{"compound": "NiAlAs", "space_group": "F-43m", "method": "DFT (PBEsol)", "lowest Γ-point phonon frequency excluding acoustic modes (imaginary reported as negative) [cm-1]": 203.2}
{"compound": "Al₂Ni₃Co", "space_group": "P2/m", "method": "DFT (PBEsol)", "average volume per atom [Å3/atom]": 11}
{"compound": "In₃TlBa₄Sb₄", "space_group": "Cm", "method": "DFT (r2SCAN)", "formation energy per atom [eV per atom]": -0.9}
{"compound": "Zn₂Ge₂Bi₃As", "space_group": "C2", "method": "HSEsol+SOC", "calculated energy band gap [eV]": 0.0}
{"compound": "cubic MoBaO₃", "system": "-0.5% uniaxial strain along [001]", "method": "PET-OMat-S (machine-learned potential)", "lowest Γ-point phonon frequency excluding acoustic modes (imaginary reported as negative) [cm-1]": 126.4}
{"compound": "ScGaLi₂O₄", "space_group": "I4̄", "system": "on the lattice of Li2GaAlO4", "method": "hybrid DFT (HSE06)", "mean nearest-neighbour (NN) spacing [Å]": 1.860, "average distance from the Sc site to its 4 nearest neighbors [Å]": 1.946}
{"compound": "In₄Ti₃ZrSc₄", "space_group": "C2/m", "method": "DFT (r2SCAN)", "theoretical density [g cm⁻³]": 5.638, "mean nearest-neighbour (NN) spacing [Å]": 2.909, "unit-cell parameter a [Å]": 14.84, "unit-cell parameter b [Å]": 4.953, "lattice constant c [Å]": 8.594, "angle β between the conventional lattice vectors a and c [deg]": 125.4}
{"compound": "HgCs₂Te₂", "space_group": "I4/mmm", "method": "hybrid DFT (HSE06)", "calculated energy band gap [eV]": 2.4}
{"compound": "Ga₃NPSb", "space_group": "P3m1", "method": "PET-MAD-S 1.6 (machine-learned potential)", "lowest Γ-point phonon frequency excluding acoustic modes (imaginary reported as negative) [cm-1]": 49.19}
{"compound": "NbNaRb₂O₄", "space_group": "I4̄2m", "method": "DFT (PBEsol)", "lowest Γ-point phonon frequency excluding acoustic modes (imaginary reported as negative) [cm-1]": 65.93, "average high-frequency dielectric constant": 2.723, "n_avg (long-wavelength limit, mean over directions)": 1.650, "birefringence Δn (ne − no)": 0.063}
{"compound": "Ni₂MgB₂", "space_group": "I4/mmm", "method": "DFT (PBEsol)", "lowest Γ-point phonon frequency excluding acoustic modes (imaginary reported as negative) [cm-1]": 219.9, "300 K lattice-scattering resistivity in the basal plane [μΩ-cm]": 15.58, "phonon-limited resistivity along the c axis at 300 K [μΩ-cm]": 12.40, "λep": 0.399, "mean free path of electrons at 300 K [nm]": 6.210}
{"compound": "CdK₄N₂", "space_group": "R3̄m", "method": "hybrid DFT (HSE06)", "remark": "doubtful: it includes the strain energy of another functional's geometry", "formation energy per atom [eV per atom]": 0.4}
{"compound": "PtMgSi", "space_group": "F4̄3m", "method": "PET-OMAD-S (machine-learned potential)", "remark": "without LO-TO splitting", "maximum zone-center phonon frequency (no LO-TO splitting) [cm-1]": 304}
{"compound": "CuPtNd₂", "space_group": "Amm2", "method": "hybrid DFT (HSE06)", "calculated energy band gap [eV]": 0.0}
{"compound": "MgZnSe2", "space_group": "Pmc21", "method": "DFT (PBEsol)", "formation energy per atom [eV per atom]": -0.9}
{"compound": "SiSSe", "space_group": "Ima2", "system": "at 6 GPa", "method": "GW (G₀W₀@HSE06)", "calculated energy band gap [eV]": 3.3}
{"compound": "BiCa₂Br", "space_group": "R3̄m", "system": "on the lattice of Ca2BiI", "method": "HISS+SOC", "calculated energy band gap [eV]": 0.7}
{"compound": "W₂LaSi₂C", "space_group": "P4/mmm", "method": "hybrid DFT (HSE06)", "calculated energy band gap [eV]": 0.0}
{"compound": "C15 TiCo2", "space_group": "Fd-3m", "method": "DFT (r2SCAN)", "formation energy per atom [eV per atom]": -0.1}
{"compound": "PtLaAsO₆", "space_group": "P312", "method": "DFT (PBEsol)", "lowest Γ-point phonon frequency excluding acoustic modes (imaginary reported as negative) [cm-1]": 118.6, "average high-frequency dielectric constant": 5.109, "n_avg (long-wavelength limit, mean over directions)": 2.260, "birefringence Δn (ne − no)": -0.258}
{"compound": "BeZnSeTe", "space_group": "P3m1", "method": "PET-OMat-S (machine-learned potential)", "lowest Γ-point phonon frequency excluding acoustic modes (imaginary reported as negative) [cm-1]": 58.11, "average lattice thermal conductivity at 300 K [W m⁻¹ K⁻¹]": 16.83, "lattice contribution to the thermal conductivity normal to the c axis at 300 K [W m⁻¹ K⁻¹]": 18.34, "lattice thermal conductivity κL along c at 300 K [W m⁻¹ K⁻¹]": 13.83, "isotopically pure lattice thermal conductivity κ_pure at 300 K, averaged over x, y and z [W m⁻¹ K⁻¹]": 18.13}
{"compound": "chalcopyrite copper indium diselenide", "method": "SOGGA", "average volume per atom [Å3/atom]": 24, "experiment": "volume = 24.26 Å³/atom (diffraction)"}
{"compound": "dihafnium sulfide", "space_group": "P6₃/mmc", "system": "+1.2% biaxial strain in the (10-10) plane", "method": "MACE-MPA-0 (machine-learned potential)", "average volume per atom [Å3/atom]": 20}
{"compound": "Ge₂SiN₄", "space_group": "Fd3̄m", "system": "+1% biaxial strain in the (111) plane", "method": "DFT (PBEsol)", "calculated energy band gap [eV]": 1.5}
{"compound": "Cu₂SiO₃", "space_group": "Cmc2₁", "system": "+1.6% biaxial strain in the (100) plane", "method": "rVV10", "lowest Γ-point phonon frequency excluding acoustic modes (imaginary reported as negative) [cm-1]": 58.76}
{"compound": "ZrAg5", "space_group": "Cmmm", "method": "hybrid DFT (HSE06)", "mean density of states in a window of roughly ±0.2 eV centred on EF [states/eV per atom]": 0.552}
{"compound": "Cu2ZrBi2", "space_group": "P-3m1", "method": "PET-OMAD-S (machine-learned potential)", "remark": "without LO-TO splitting", "maximum zone-center phonon frequency (no LO-TO splitting) [cm-1]": 203}
{"compound": "Sc2PBi", "space_group": "P63/mmc", "method": "hybrid DFT (HSE06)", "mean density of states in a window of roughly ±0.2 eV centred on EF [states/eV per atom]": 0.260}
{"compound": "Pb₄CGe₃", "space_group": "P4̄m2", "system": "+1.5% biaxial strain in the (001) plane", "method": "DFT (r2SCAN)", "unit-cell parameter a [Å]": 4.356, "lattice constant c [Å]": 12.11, "theoretical density [g cm⁻³]": 7.652, "mean nearest-neighbour (NN) spacing [Å]": 2.620, "shortest C nearest-neighbour distance [Å]": 2.466, "maximum distance from C to its first-shell neighbors [Å]": 2.466}
{"compound": "Ga₂InP₃", "space_group": "I4̄m2", "system": "+1.2% biaxial strain in the (001) plane", "method": "GFN1-xTB (tight binding)", "remark": "without LO-TO splitting", "maximum zone-center phonon frequency (no LO-TO splitting) [cm-1]": 341}
{"compound": "HgSnS₂", "space_group": "P3m1", "system": "+1.5% uniaxial strain along [11-20], other dimensions held", "method": "hybrid DFT (HSE06)", "remark": "without LO-TO splitting", "maximum zone-center phonon frequency (no LO-TO splitting) [cm-1]": 354}
{"compound": "tetragonal rutile vanadium dioxide", "system": "on the lattice of CrO2", "method": "SCAN", "net spin moment [μ_B/atom]": 0.3}